First-principles data

## ZrS2 (P6_3mc, #186)
HSE06+D3 results
mean atomic volume: 23.4 Å³/atom

## VGaO4 (Cmcm, #63)
DFT-LDA results
mean atomic volume: 11.2 Å³/atom

## CoIrGe2 (Pmn21), +2% uniaxial strain along [010]
PET-MAD-S 1.6 (machine-learned potential) results
mean atomic volume: 14.5 Å³/atom

## BaAlSn (P-6m2)
SCAN results
mean atomic volume: 32.4 Å³/atom

## Al (P6/mmm, #191)
DFT (PBEsol) results
mean atomic volume: 16.8 Å³/atom
measured: Al (Fm-3m): volume 16.60 Å³/atom (diffraction)

## Ni2NbTa3 (Amm2, #38)
HSE06 hybrid DFT results
mean atomic volume: 15.3 Å³/atom

## HgNi4Sb (C2/m, #12)
DFT-LDA results
mean atomic volume: 13.0 Å³/atom

## AuPd2Ca3 (P4/mmm, #123)
MACE-MPA-0 (machine-learned potential) results
mean atomic volume: 22.6 Å³/atom

## AuSrBaAs (F-43m, #216)
r2SCAN+rVV10 results
mean atomic volume: 29.2 Å³/atom

## HgNa2Cl4 (Cmmm, #65)
PET-OMAD-S+D3(BJ) (machine-learned potential) results
mean atomic volume: 23.5 Å³/atom

## Al3CuAs2Te2 (P-4m2, #115)
DFT (PBEsol) results
mean atomic volume: 24.8 Å³/atom

## GaAl2Zr6C3 (C2/m, #12)
HSE03 results
mean atomic volume: 17.1 Å³/atom

## delta-Al3Pd2, under 4.5 GPa
MEAM (force field) results
mean atomic volume: 14.3 Å³/atom

## InZn2YMg (I-4m2, #119)
OFR2 results
mean atomic volume: 20.3 Å³/atom

## Cd4Zn2SeTe5 (P3m1, #156), +3% equibiaxial strain in (0001)
BEEF-vdW results
mean atomic volume: 35.1 Å³/atom

## TiNb2WN4 (Pmm2)
rVV10 results
mean atomic volume: 10.7 Å³/atom

## ZnNa2KH5 (Immm, #71), -1.5% equibiaxial strain in (001)
r2SCAN+D3(BJ)-ATM results
mean atomic volume: 12.3 Å³/atom

## Zr4Hf (Immm, #71), +2% equibiaxial strain in (010)
r2SCAN meta-GGA results
mean atomic volume: 23.5 Å³/atom

## In2Co3B2 (Cmmm, #65)
DFT (PBEsol) results
mean atomic volume: 11.4 Å³/atom

## Au2BaP4 (Fddd, #70)
HSE06 hybrid DFT results
mean atomic volume: 23.4 Å³/atom
measured: volume 22.54 Å³/atom (293 K, diffraction)

## HgKLiTe (F-43m, #216)
PET-OMat-S (machine-learned potential) results
mean atomic volume: 30.2 Å³/atom

## Hg4Mg2Se5S (Cm, #8)
r2SCAN meta-GGA results
mean atomic volume: 27.8 Å³/atom

## AlB2N3 (I-4m2, #119)
r2SCAN meta-GGA results
mean atomic volume: 7.3 Å³/atom

## WMnFeAl (F-43m)
r2SCAN+rVV10 results
mean atomic volume: 12.2 Å³/atom

## TiSrO3 (R-3, #148), -1.5% equibiaxial strain in (10-10)
PET-OMAD-S+D3(BJ) (machine-learned potential) results
mean atomic volume: 12.4 Å³/atom
measured: unstrained TiSrO3 (Pm-3m): volume 11.91 Å³/atom (diffraction)

## Sr4Sb2O (I4mm, #107), +1.2% equibiaxial strain in (001)
DFT (PBEsol) results
mean atomic volume: 30.1 Å³/atom

## Zr2PdGa (P4/mmm)
r2SCAN meta-GGA results
mean atomic volume: 18.4 Å³/atom

## Cs2MgBr4 (I4/mmm)
DFT (PBEsol) results
mean atomic volume: 35.7 Å³/atom

## V3MgN (Pm-3m, #221)
SevenNet-0 (machine-learned potential) results
mean atomic volume: 12.4 Å³/atom

## AgCN (R3m, #160)
r2SCAN+D3(BJ)-ATM results
remark: doubtful: it relaxed to a cell whose proportions differ from the given one's by over 8%
mean atomic volume: 17.3 Å³/atom

## Zn3SnMgO5 (Imm2, #44)
HSE06 hybrid DFT results
mean atomic volume: 13.1 Å³/atom

## Mg2La3ScZr2O2 (Fmmm)
r2SCAN meta-GGA results
mean atomic volume: 22.3 Å³/atom